Computed values

We ran HSE06 on MnMoN2 (space group P63/mmc) and found that its computed band gap is 0.00 eV.
When MgCN2 (space group C2/m) is calculated with GGA-PBEsol, the computed band gap is 3.64 eV.
When Sc2O2Se (space group I4/mmm) is calculated with GGA-PBE, the computed band gap is 1.16 eV.
In experiments on bulk CuI (sphalerite, F-43m), the band gap is 2.95 eV (298 K, direct). We ran HSE06 on the (10-10) wurtzite CuI surface (14.9 Å film) and found that its computed band gap is 2.78 eV.
Measurements on bulk CoTe2 (Pnnm) find a band gap of 0 eV (a metal, no gap). We ran GGA-PBE on the (010) surface of orthorhombic CoTe2 (space group Pnnm) (12.6 Å film) and found that its computed band gap is 0.00 eV.
Measurements on bulk Al2O3 (R-3c) find a band gap of 9.57 eV (at an unstated temperature, by vacuum ultraviolet spectroscopy). We ran HSE06@PBE on the (11-20) Al2O3 surface (space group R-3) (9.6 Å film) and found that its computed band gap is 5.48 eV.
Experiment gives bulk TiCaO3 (orthorhombic, Pnma) a band gap of 3.6 eV. When the (001) orthorhombic TiCaO3 surface (space group Pnma) (10.7 Å film) is calculated with GGA-PBEsol, the computed band gap is 2.76 eV.
When InScO3 (space group R3c) is calculated with HSE03, the computed band gap is 4.20 eV.